DFT results

1. orthorhombic AsF₃ (Cmcm, orthorhombic): rVV10 (remark: doubtful: it relaxed to a cell whose proportions differ from the given one's by over 8%; without LO-TO splitting) maximum zone-center phonon frequency (no LO-TO splitting) 586 cm-1
2. rhombohedral Sn₅S₄Se (R3̄m, rhombohedral): GGA-PBEsol (remark: without LO-TO splitting) maximum zone-center phonon frequency (no LO-TO splitting) 224 cm-1
3. cubic CuGa₇ (Fm3̄m, cubic), on the lattice of AgGa7: HSE (remark: without LO-TO splitting) maximum zone-center phonon frequency (no LO-TO splitting) 160 cm-1
4. trigonal Cs₂KCl₃ (P3̄m1, trigonal): PET-MAD-S 1.6 (machine-learned potential) (remark: without LO-TO splitting) maximum zone-center phonon frequency (no LO-TO splitting) 163 cm-1
5. orthorhombic K₂Li₄AsSb (Pmm2, orthorhombic): GGA-PBEsol (remark: without LO-TO splitting) maximum zone-center phonon frequency (no LO-TO splitting) 433 cm-1
6. cubic BAs (F-43m), -3% uniaxial strain along [001]: DFT-LDA (remark: without LO-TO splitting) maximum zone-center phonon frequency (no LO-TO splitting) 715 cm-1; vs expt.: unstrained BAs (zinc blende, F-43m): highest zone-centre phonon 697.7 cm⁻¹ (single crystal, Raman spectroscopy)
7. triclinic Ge₂SSe₃ (P1̄, triclinic), on the lattice of Hf2SSe3: r2SCAN+rVV10 (remark: without LO-TO splitting) maximum zone-center phonon frequency (no LO-TO splitting) 307 cm-1
8. alpha-SnO: rVV10 (remark: without LO-TO splitting) maximum zone-center phonon frequency (no LO-TO splitting) 429 cm-1